Calculations on AlInSbBi (space group Pmm2) (-0.8% biaxial strain in the (010) plane) with vdW-DF2 yield a volume of 37.4 Å³/atom.
With LDA, we obtain for tetragonal CdZnSe₂ (space group P4̄m2, #115) (-2% biaxial strain in the (001) plane) an energy difference ΔE with respect to the unstrained lattice of 3.946 meV atom⁻¹ and a mean biaxial stress (tension positive) of -1.339 GPa.
With SG4, we obtain for tetragonal Al₄NP₃ (space group P4̄m2, #115) a computed band gap Eg of 0.98 eV.
Calculations on Mg2SiGeO6 (space group R3) with rigid-ion Morse (force field) yield a volume of 9.6 Å³/atom.
With HSE06, we obtain for tetragonal LiYS₂ (space group I4₁/amd, #141) a computed minimum direct band gap of 2.940 eV.
With HSE06, we obtain for Hg4SSe3 (space group Cm) a computed band gap Eg of 0.00 eV.
With HSE06, we obtain for monoclinic La₂Ga₂TeSe₃ (space group Pm, #6) an ω_max(Γ) of the simulation cell of 215.2 1/cm and an alloy formation enthalpy from the Pmc21 parent compounds LaGaSe₂ and LaGaTe₂ of 4.289 meV atom⁻¹.
With PBEsol, we obtain for rhombohedral Ba₂GaAl (space group R3m, #160) (+4.5% biaxial strain in the (0001) plane, other dimensions held) (remark: without LO-TO splitting) a highest-frequency Γ mode without LO–TO splitting of 257 1/cm.
Calculations on tetragonal Ag₅Y (space group P4/mmm, #123) (on the lattice of Mg5Y) with PBEsol yield an electronic density of states near the Fermi level (within about 0.2 eV) of 0.554 states/eV per atom, a ħω_p (directional average) of 4.869 eV, a Drude ħω_p (ab-plane component) of 4.748 eV, a ħω_p,c of 5.100 eV, a directionally averaged resistivity–mean free path product of 14.64 10⁻¹⁶ Ω m² and a (ρλ)_ab of 14.97 10⁻¹⁶ Ω m².
Calculations on tetragonal tantalum monophosphide (space group I4₁md, #109) with r2SCAN yield an a-axis lattice constant of 3.322 Å, a c-axis lattice parameter of 11.41 Å, a mass per unit volume of 11.18 g/cm3, a mean NN distance of 2.525 Å, a d_min(P–first shell) of 2.525 Å and a d_max from P to its first coordination shell of 2.534 Å. Measurements on it find a = 3.319, c = 11.341 Å (NbAs type) and a density of 11.15 g/cm³ (tetragonal).
With PBEsol, we obtain for tetragonal Mg₃PtPd₂ (space group P4/mmm, #123) a min. optical phonon freq. at Γ (imag. as negative) of 79.27 1/cm, a phonon contribution to the basal-plane electrical resistivity at 300 K of 3.378 μΩ-cm, a phonon resistivity ρph parallel to c at T = 300 K of 2.366 μΩ-cm, a λep of 0.118 and a mean free path of electrons at 300 K of 44.99 nm.
Calculations on orthorhombic columbium (space group Fddd, #70) (-0.75% biaxial strain in the (010) plane) with PBEsol yield an a-axis lattice constant of 2.712 Å, a b-axis length of 5.388 Å, a c-axis lattice parameter of 9.709 Å, a mass per unit volume of 8.699 g/cm3, a mean NN distance of 2.712 Å and a d_min(Nb–first shell) of 2.712 Å. Measurements on unstrained Nb (bcc (A2), Im-3m) find a density of 8.578 g/cm³ (293 K).
With PBEsol, we obtain for tetragonal WAg (space group P4/nmm, #129) an E_f of 0.43 eV atom⁻¹.
With HSE06, we obtain for tetragonal strontium hafnium oxide (space group I4/mcm, #140) (+0.75% biaxial strain in the (110) plane) a computed minimum direct band gap of 5.636 eV. Measurements on SrHfO3 (Pnma) find a band gap of 6.1 eV (film, spectroscopic ellipsometry).
With TM, we obtain for tetragonal Mo₃GeSi₂ (space group P4/mmm, #123) (on the lattice of Ru3GeSi2) an electronic density of states near the Fermi level (within about 0.2 eV) of 0.938 states/eV per atom.
Calculations on TiVSi (space group P4/nmm) with MVS yield a computed band gap Eg of 0.00 eV.